{"formula": "NaSr2InI5Br", "sg": "P1", "xc": "MACE-MPA-0 (machine-learned potential)", "volume [Å³/atom]": 45.1}
{"formula": "trigonal In₃BN₃P", "sg": "P3m1", "xc": "GGA-PBEsol", "volume [Å³/atom]": 14.7}
{"formula": "rutile (titania)", "xc": "TM", "volume [Å³/atom]": 10.5, "measured": "volume 10.40 Å³/atom (diffraction)"}
{"formula": "orthorhombic ZnNiPdCa₂", "sg": "Imm2", "xc": "HSE", "volume [Å³/atom]": 20.6}
{"formula": "trigonal Ga₆P₂As₃Sb", "sg": "P3m1", "xc": "MS1", "volume [Å³/atom]": 23.1}
{"formula": "monoclinic ordered In₀.₂₅Ga₀.₇₅P₀.₅As₀.₅", "sg": "Pm", "xc": "HSE", "volume [Å³/atom]": 22.9}
{"formula": "orthorhombic TaSi", "sg": "Pnma", "case": "+1% uniaxial strain along [001]", "xc": "HSEsol+SOC", "volume [Å³/atom]": 14.9}
{"formula": "rhombohedral ordered Si₀.₅Ge₀.₂₅Sn₀.₂₅", "sg": "R3m", "case": "at 4 GPa", "xc": "PET-OMAD-S (machine-learned potential)", "volume [Å³/atom]": 22.6}